DFT results

Task: estimate the DFT-LDA result for the (10-10) surface of wurtzite MgTe (12.0 Å thick film).
Answer: ionization potential 6.02 eV

Q: What does PBE+D3 give for the (110) surface of sodium sulfide (NaS2) [I-42d] (10.3 Å thick film)?
A: The ionization potential is 5.43 eV.

Q: What does r²SCAN give for a sheet of SnGeSb4Te8 [P2/m] (1 layer)?
A: The ionization potential is 4.82 eV.

Q: What does PBEsol+D3(BJ) give for the (010) surface of Ag3In2BiO6 [C2/m] (10.2 Å film)?
A: The ionization potential is 5.04 eV.

Q: What does HSE06@PBE give for a 2D slab of HAlO2 [Cmc2_1] (1-layer)?
A: The ionization potential is 7.01 eV.

Q: What does PW91 give for a 2D slab of ordered GaTe0.5S0.5?
A: The ionization potential is 5.65 eV.

Task: estimate the HSE result for the (11-20) surface of Sn3SSeTe [P3m1] (6.4 Å thick film).
Answer: ionization potential 4.66 eV

Q: What does r²SCAN give for a 2D slab of orthorhombic GeSe (1-layer)?
A: The ionization potential is 4.59 eV.
When GeSe (orthorhombic layered, Pnma) is measured, the ionisation energy is 5.48 eV (XPS).

Q: What does TPSS give for a (11-20) film of K2PtC2 (about 10 Å thick (on the ordered crystal's own axes), with Cs for the outermost K)?
A: The ionization potential is 1.74 eV.

Q: What does PBE+D3(BJ) give for a sheet of In4Te2SeS [Pm] (1 layer)?
A: The ionization potential is 5.67 eV.

Task: estimate the GGA-PBE result for a 2D slab of WSSe [P3m1] (2-layer stack).
Answer: ionization potential 4.51 eV

Task: estimate the vdW-DF-C09 result for the (010) surface of GeSi2C2Sn [Cm] (6.9 Å thick film).
Answer: ionization potential 4.77 eV

Q: What does r²SCAN+D3(BJ) give for a 2D slab of cadmium chloride (CdCl2) [P-4m2] (2-layer stack)?
A: The ionization potential is 8.23 eV.

Q: What does GGA-PBEsol give for the (100) surface of hafnium oxide (HfO2) [P4_2/nmc] (5.4 Å thick film)?
A: The ionization potential is 4.85 eV.

Q: What does HSE give for the (100) surface of ordered SnS0.5Se0.5 [Pmn2_1] (6.2 Å thick film)?
A: The ionization potential is 5.43 eV.

Q: What does HSEsol give for the (010) surface of In3PSb2 [Imm2] (13.4 Å thick film)?
A: The ionization potential is 5.01 eV.